DFT results

Formula  Symmetry  Case  Functional  Computed band gap [eV]  observed
Sc2AlInSe6  Cm  -  r2SCAN+D3(BJ)  0.91  -
NbS3-I  -  shear strain of +4.5% between the [100] and [010] directions  HSE06+D3  1.18  unstrained NbS3 (P-1): band gap = 1.0 eV (photoconduction edge)
Al2Ga2Se3S  #156  under 4 GPa  HSE06@PBE  1.37  -
TeAsI  #11  biaxial ε∥ = +2.4%, (100) plane  DFT (LDA)  0.83  -